DFT (PBEsol) gives In₃AlAs₂Sb₂ (P3m1) (uniaxial strain ε = -2% along [0001]) a lowest optical-branch frequency at the BZ center (negative for an imaginary mode) of 23.52 cm⁻¹.

r2SCAN meta-GGA gives LiO₂Cl (Cmcm) (remark: doubtful: two programs disagree under PBEsol) a lowest optical-branch frequency at the BZ center (negative for an imaginary mode) of 53.04 cm⁻¹.

MACE-MPA-0 (machine-learned potential) gives Sn₂Si₇C (R3m) (+1.5% (0001) biaxial strain) a lowest optical-branch frequency at the BZ center (negative for an imaginary mode) of 47.28 cm⁻¹.

In experiments on unstrained Bi2O2Se (I4/mmm), the thermal conductivity is 1 W/(m K) (polycrystal, 295 K, measured total). In experiments on unstrained Bi2O2Se (I4/mmm), the thermal conductivity is 1.74 W/(m K) (single crystal, in the basal plane, 300 K, frequency-domain thermoreflectance) and the thermal conductivity is 0.92 W/(m K) (single crystal, along c, 300 K, frequency-domain thermoreflectance). r2SCAN meta-GGA gives bismuth oxyselenide (I4/mmm) ([100]–[001] shear strain: +3.6%) a lowest optical-branch frequency at the BZ center (negative for an imaginary mode) of 28.61 cm⁻¹, an isotropic average of the lattice thermal conductivity tensor at 300 K of 1.821 W/(m·K), a κ_L perpendicular to c at 300 K of 2.207 W/(m·K), a lattice thermal conductivity in the c direction at 300 K of 1.049 W/(m·K) and an orientation-averaged phonon thermal conductivity at 300 K for isotopically pure material of 1.827 W/(m·K).